With rVV10, we obtain for Hf2TiSe3Te3 (#156) an average volume per atom of 27.5 Å³/atom.
With rev-vdW-DF2, we obtain for VPd2 (#71) (-2.4% uniaxial strain along [001]) an average volume per atom of 14.2 Å³/atom. In the lab, unstrained VPd2 (Immm) shows a volume of 14.18 Å³/atom (diffraction).
With HSE06, we obtain for WP2 (tungsten diphosphide) (#36) (-1% biaxial strain in the (001) plane) a density of states within about 0.2 eV of the Fermi energy of 0.129 states/eV per atom, a strain energy of 4.184 meV/atom and an average in-plane stress (tensile positive) of -4.640 GPa.
Calculations on BaGe2O3 (#74) with PBEsol yield a softest optical mode frequency at q = 0 (negative if unstable) of 44.08 1/cm, a mean electronic dielectric constant ε∞ of 5.170 and a n∞ (orientational average) of 2.274.
Calculations on CaCu2Sn2 (C2/m) with PET-MAD-S 1.6 (machine-learned potential) yield a VRH shear modulus G of 28.40 GPa, a VRH Young's modulus of 74.42 GPa, a Poisson's ratio from the Hill-averaged bulk and shear moduli of 0.310, a longitudinal wave velocity of the polycrystalline aggregate of 4.028 km/s, a shear sound speed (polycrystalline) of 2.113 km/s and an elastic Debye temperature θD of 254.5 K.
Calculations on Cd3Sc3Bi3SeS2 (#8) with BEEF-vdW (remark: doubtful: the gap is so narrow that the bands may be crossed or inverted) yield a computed E_gap of 0.04 eV.
Calculations on Cu2Ag (#227) with rMS-RPBEl (remark: doubtful: the average over energy may be far from the value at the Fermi level itself, and can even change the other way) yield a density of states within about 0.2 eV of the Fermi energy of 0.325 states/eV per atom.
With HSE06, we obtain for Mg2AlNbO6 (#146) a computed E_gap of 5.28 eV.